Computed values

Calculations on SrGa₄O₇ (C2/c, monoclinic) with Kwant, on bands from HSE06 with spin-orbit coupling (remark: or more) yield a zero-bias tunneling resistance of 5 log₁₀ of Ω cm². Calculations on chalcopyrite zinc germanium arsenide with HSE06 yield a calculated bandgap of 1.12 eV. In experiments on it, the band gap is 1.16 eV (chalcopyrite). Calculations on RaTa2O6 (Cmcm) with Boltzmann equation in r2SCAN yield an off-diagonal share of the lattice thermal conductivity at 300 K from r2SCAN Boltzmann transport of 31.41 %, a max/min LTC anisotropy at 300 K (DFT-r2SCAN + BTE) of 3.96, a lowest directional κL at 300 K (r2SCAN, phonon BTE) of 1.21 W m⁻¹ K⁻¹, a mean ratio of phonon line width to phonon frequency at 300 K (DFT-BTE, r2SCAN) of 4.41 % and a κl,avg at T = 300 K (r²SCAN) of 2.41 W m⁻¹ K⁻¹. With r2SCAN+rVV10, we obtain for InSbTe₃ (P2₁/m, monoclinic) (temperature: 300) a four-phonon scattering fraction for heat-carrying modes at 300 K from the Boltzmann transport equation with r2SCAN of 6.5 % and a mean free path above which phonons carry half of the heat at 300 K (Boltzmann transport, r²SCAN) of 30.7 nm. With r2SCAN, we obtain for Zr₅Te₄ (I4/m, tetragonal) a B0 of 72 GPa. With an independent-particle absorption spectrum (r2SCAN, shifted to G0W0's gap), we obtain for MgGa₂GeN₄ (I4̄2m, tetragonal) an E(α = 1 μm⁻¹) of 3.85 eV, a calculated energy of the absorption threshold above the fundamental gap of 0.04 eV, a Δn(589 nm) of 0.018 and a refractive index at a wavelength of 589 nm of 2.20. Calculations on the (121) surface plane of perovskite yttrium chromite with r2SCAN yield an ionization potential (IP) of 5.00 eV. Calculations on tricalcium aluminate (I4/mmm, tetragonal) with r2SCAN+rVV10 yield an a-axis lattice thermal conductivity at 300 K (r2SCAN, phonon BTE) of 9.18 W m⁻¹ K⁻¹, a lattice thermal conductivity along the b axis at 300 K (BTE, r2SCAN) of 9.18 W m⁻¹ K⁻¹, a c-axis lattice thermal conductivity at 300 K from the Boltzmann transport equation with r2SCAN of 5.08 W m⁻¹ K⁻¹, a mean free path above which phonons carry half of the heat at 300 K (Boltzmann transport, r²SCAN) of 7.1 nm, a direction-averaged phonon thermal conductivity of the isotopically pure crystal at 300 K from the Boltzmann transport equation with r2SCAN of 7.84 W m⁻¹ K⁻¹ and a four-phonon scattering fraction for heat-carrying modes at 300 K from the Boltzmann transport equation with r2SCAN of 12.9 %. Calculations on Ho₃N₂Se (P6₃/mmc, hexagonal) with r2SCAN with the coupling to phonons yield a Sommerfeld constant from r2SCAN with any spin-orbit coupling correction included of 3.26 mJ/(mol K²). Calculations on the (101̄2) surface plane of MgZn2-type ScFe₂ with r2SCAN yield a vacuum work function of 3.30 eV. Calculations on Pr2SiO4(CN2) (P-1) with r2SCAN yield a cell volume per atom of 13.7 Å³ per atom. With HSE06, we obtain for Ga₂Si₂O₇ (C2/c, monoclinic) a magnetic moment of 0.00 Bohr magnetons per atom. With r2SCAN, we obtain for ScGaO3 (Pna21) a ρ of 4.78 g/cm3, a decomposition energy (negative if stable) of 21 meV per atom and an energy of cohesion of 6.03 eV per atom. With r2SCAN+U, we obtain for Fe3PaO8 (Cm) a heat of formation of -2.05 eV per atom. Calculations on the (114) surface plane of ordered HgSn₀.₅Si₀.₅As₂ (I4̄, tetragonal) with r2SCAN+rVV10 yield a surface energy γ of 0.68 J/m^2. With HSE06, we obtain for orthorhombic lead chromate a calculated bandgap of 2.96 eV. Experimentally, PbCrO4 (monazite, monoclinic P21/n, P21/c) has a band gap of 2.3 eV (optical absorption).